{"formula": "NiHI", "sg": "P63/mmc", "xc": "PET-OMat-S (machine-learned potential)", "V/N [Å³ per atom]": 17.8}
{"formula": "α-cristobalite GeO2", "sg": "P41212", "xc": "SevenNet-0 (machine-learned potential)", "V/N [Å³ per atom]": 15.8, "measured": "GeO2 (P42/mnm): volume = 9.20 Å³/atom (diffraction)"}